Within DFT (r2SCAN), the ordered Mg0.5Zn0.5As2(010) surface [F222] (remark: may be polar) is found to have a γ_surf of 0.98 J/m^2. Within r2SCAN's bands with HSE06's correction to the gap (with spin-orbit coupling), BaC3Sr [Cm] (temperature: 300, carriers: electrons, doping: 19) is found to have a theoretical E_gap with SO coupling of 1.00 eV. B2CoHfO6 [R-3] was studied in r2SCAN+U, where its maximum atomic magnetic moment μ_max equals 2.66 μB, its saturation magnetic polarisation J_s equals 0.00 T and its ferromagnetic stabilization energy relative to the lowest competing magnetic order equals -1 meV per magnetic atom. Within hybrid DFT (HSE06), wurtz-stannite CdLi2S4Sn is found to have a theoretical VBM–CBM gap of 3.07 eV. When it is measured, the band gap is 3.26 eV (powder, diffuse reflectance).